crystal & symmetry & case & theory & remark & result & experimental value \\
\hline
In₂Ag₂SeTe₃ & C2 & - & PET-MAD-S 1.6+D3(BJ) (machine-learned potential) & - & cell volume per atom 32 A^3/atom & - \\
TiWSe₂Te₂ & P6̄m2 & +0.5% biaxial strain in the (0001) plane & rev-vdW-DF2 & - & unit-cell edge length a 3.538 Å; unit-cell parameter c 13.15 Å; density ρ 7.508 g/cm³; average nearest-neighbor distance 2.666 Å; shortest Ti–X distance (X in the first shell) 2.590 Å; maximum distance from Ti to its first-shell neighbors 2.590 Å & - \\
indium(II) selenide & Pnnm & - & HSE06+D3(BJ) & - & theoretical smallest direct gap 1.719 eV & InSe (hexagonal layered): smallest direct gap = 1.4 eV \\
AgCuN & P63/mmc & started as P63mc & GGA-PBEsol & - & density of states within about 0.2 eV of the Fermi energy 0.606 states/eV per atom; ΔE relative to P63/mmc 0.52 meV atom⁻¹ & - \\
orthorhombic tungsten(IV) telluride & - & -3.6% biaxial strain in the (001) plane, other dimensions held & r2SCAN+D3(BJ) & - & density of states within about 0.4 eV of the Fermi energy 0.208 states/eV per atom; E(ε) − E(0) 45.42 meV atom⁻¹; average of the two in-plane principal stresses (tension taken as positive) -8.342 GPa & - \\
CdCrTe₂ & R3m & - & GGA-PBE & - & density ρ 5.240 g/cm³; average nearest-neighbor distance 2.751 Å; unit-cell edge length a 4.542 Å; unit-cell parameter c 22.33 Å; average distance from the Cd site to its 4 nearest neighbors 2.846 Å & - \\
RbCsGe₂I₆ & P4/mmm & - & GGA-PBE & - & CBM effective mass 0.07 mₑ & - \\
Pb2Ga2S5 & P-3m1 & - & r²SCAN & doubtful: it includes the strain energy of another functional's geometry & formation energy -0.6 eV per atom & - \\
Ga₇P₄Sb₃ & Cm & Cm order with 52% unlike pairs & HSE & - & theoretical smallest direct gap 0.978 eV & - \\
GaAg₂Sr & R3̄m & - & PBE+D3(BJ) & - & formation energy -0.2 eV per atom & - \\
NbWS₃Se & - & isolated sheet, +1.5% uniaxial strain in its plane, at right angles to a shortest lattice vector, other dimensions held & GGA-PBE & - & theoretical band gap Eg 0.0 eV & - \\
TiCaSrO₄ & I4mm & -2% biaxial strain in the (001) plane & rigid-ion Morse (force field) & - & E(ε) − E(0) 7.383 meV atom⁻¹; average of the two in-plane principal stresses (tension taken as positive) -4.691 GPa & - \\
NiIrSi₂ & Pmn2₁ & - & PET-OMat-S (machine-learned potential) & - & Voigt–Reuss–Hill shear modulus 83.11 GPa; E_VRH 216.9 GPa & - \\
CuNiY & Imma & - & GGA-PBE & - & density of states within about 0.2 eV of the Fermi energy 0.698 states/eV per atom & - \\
SnCu₂MgTe₄ & I4̄ & -0.5% uniaxial strain along [001] & MACE-MPA-0+D3(BJ) (machine-learned potential) & - & E(ε) − E(0) 0.048 meV atom⁻¹; uniaxial stress (tension positive) -0.105 GPa & - \\
AlGa₅P₅As & Cm & - & LDA & - & unit-cell edge length a 12.95 Å; length of lattice vector b 3.832 Å; unit-cell parameter c 10.90 Å; density ρ 4.133 g/cm³; average nearest-neighbor distance 2.297 Å; interaxial angle β in the conventional cell 116.0 ° & - \\
rocksalt titanium(III) nitride & Fm3̄m & - & PET-MAD-S 1.6 (machine-learned potential) & - & bulk modulus B0 252 GPa & bulk modulus = 325 GPa (cubic) \\
Sr3ScFeO6 & R-3c & - & PBE+U & - & formation energy -3.0 eV per atom & - \\
lanthanum hexaboride & Pm3̄m & at 8 GPa & GGA-PBEsol & - & lowest zone-center optical phonon frequency (negative if imaginary) 203.9 cm-1 & - \\
bismuth tungsten oxide & Aea2 & +1.6% uniaxial strain along [001], other dimensions held & HSE06@PBE & - & theoretical smallest direct gap 3.555 eV & - \\
NbZrHfN₃ & I4mm & +1% biaxial strain in the (110) plane & GGA-PBEsol & - & E(ε) − E(0) 4.445 meV atom⁻¹; average of the two in-plane principal stresses (tension taken as positive) 6.410 GPa & - \\
PbHfSr₂O₆ & C2/m & - & MS2 & - & cell volume per atom 14 A^3/atom & - \\
stannous sulfide & - & isolated sheet, +3.2% uniaxial strain along a shortest lattice vector, other dimensions held & PET-OMat-S (machine-learned potential) & without LO-TO splitting & highest Γ-point phonon frequency 298 cm-1 & - \\
ordered Ge₁.₅Si₁.₅N₄ & C2 & -0.5% uniaxial strain along [100] & PBEsol+D3(BJ) & - & CBM effective mass 0.39 mₑ & - \\
Zr₂GeSiO₈ & I4̄ & +2.4% uniaxial strain along [110] & HSE06@PBE & - & theoretical band gap Eg 5.9 eV & - \\
ordered AlAs₀.₂₅Sb₀.₇₅ & R3m & +1% biaxial strain in the (0001) plane & GGA-PBEsol & - & out-of-plane strain normal to (0001) -0.553 % & - \\
WSSe & R3m & - & LDA & - & theoretical smallest direct gap 1.796 eV & WSSe (alloy, P63/mmc): optical gap = 1.77 eV (1 layer, micro-photoluminescence peak) \\
SnPbS₂ & P3m1 & - & HSE06@PBE & - & theoretical band gap Eg 1.2 eV & SnPbS2 (Pnma): optical gap = 1.05 eV \\
zincblende aluminium arsenide & - & - & MACE-MPA-0 (machine-learned potential) & - & bulk modulus B0 86 GPa & bulk modulus = 77 GPa (zincblende) \\
NbSi₂CGe₂ & P3m1 & on the lattice of ZrSi2CGe2 & GGA-PBE & - & density of states within about 0.2 eV of the Fermi energy 0.414 states/eV per atom & - \\
hafnium(IV) silicate & I4₁/a & on the lattice of HfGeO4 & GGA-PBE & - & theoretical smallest direct gap 4.766 eV & - \\
Ti₃Si₃N₈ & Pm & - & GGA-PBE & - & density ρ 3.271 g/cm³; average nearest-neighbor distance 1.792 Å; unit-cell edge length a 7.966 Å; length of lattice vector b 3.056 Å; unit-cell parameter c 8.084 Å; interaxial angle β in the conventional cell 118.7 ° & - \\